Computed values

beryllium oxide (space group P4$_{2}$/mnm, tetragonal), point defect $\mathrm{Se_{Be}}$, 12.5% Se doping by mBJ → calculated widest gap near the Fermi level 2.406 eV, calculated gap between filled and empty levels 2.406 eV; vs observed: undoped BeO (wurtzite, P63mc): band gap 10.6 eV
Ru3Co (space group P63/mmc), (0001) surface, 4.2 Å film by PBEsol+SOC → work function 5.17 eV
Zr5Pb3O (space group P63/mcm) by HSE → density of states within about 0.4 eV of the Fermi level 0.426 states/eV per atom
Ni$_{2}$Zr$_{3}$Ge$_{4}$ (space group C2/m, monoclinic) by r²SCAN+rVV10 → calculated band gap 0.00 eV
Ni2InO4 (space group I41/amd), Cu substituting for Ni, 1 in 8 by GGA-PBEsol (remark: doubtful) → density of states within about 0.4 eV of the Fermi level 0.457 states/eV per atom, spin polarisation near the Fermi level 76.40 %, net spin moment of the cell 8.985 μB, largest spin moment on one atom 1.171 μB
TaNb$_{4}$Mn$_{5}$ (space group P4/mmm, tetragonal), (101) face, 5.9 Å slab by r²SCAN → work function 3.87 eV
RhCoNiAl$_{3}$ (space group P3m1, trigonal), (11$\bar{2}$0) face, 4.1 Å slab by PET-OMat-S (machine-learned potential) → surface energy 1.76 J/m2
Ta$_{5}$Mo (space group C2/m, monoclinic) by r²SCAN → volume 17.6 Å³/atom
Mg4Hg6Te3S5Se2 (space group C2) by r²SCAN → mean electron effective mass 0.10 m_e
Pb$_{3}$Sn$_{2}$SeTe$_{4}$ (space group I4/mmm, tetragonal), (100) face, 8.9 Å slab by HSE → electron affinity 3.81 eV
FrRb2Ag3Sb2 (space group R-3m), neutral Fr-on-Rb antisite, 32-atom cell by HSE → calculated widest gap near the Fermi level 1.688 eV, calculated gap between filled and empty levels 1.688 eV
SrY2F8 (space group C2) by GGA-PBEsol → bulk modulus 94 GPa